DFT results

r2SCAN+SOC run on Hf2CuAl intermetallic [Amm2] finished: V/N = 17.9 A^3/atom
PBEsol run on indium gallium arsenide (InGa2As3) [Cmc2_1] finished: V/N = 24.4 A^3/atom
PBEsol run on magnesium scandium boride (MgScB4) [Pmmm], 1 + 1 superlattice finished: V/N = 9.6 A^3/atom
PET-MAD-S 1.6+D3(BJ) (machine-learned potential) run on TeAsCl [P63mc] finished: V/N = 26.7 A^3/atom
rMS-RPBEl run on iron silicide (Fe3Si) [Fm-3m], -2.4% uniaxial strain along [110] finished: V/N = 10.7 A^3/atom; vs experiment: unstrained Fe3Si (Fm-3m): volume = 11.24 Å³/atom (diffraction)
HSE06 run on zinc telluride (ZnTe) [P6_3/mmc] finished: V/N = 23.8 A^3/atom; vs experiment: ZnTe (F-43m): volume = 28.22 Å³/atom (diffraction)
HSE06 run on B4PSb3 [R3m] finished: V/N = 16.3 A^3/atom
MS2 run on tin carbide (Sn2C) [Fm-3m] finished: V/N = 20.4 A^3/atom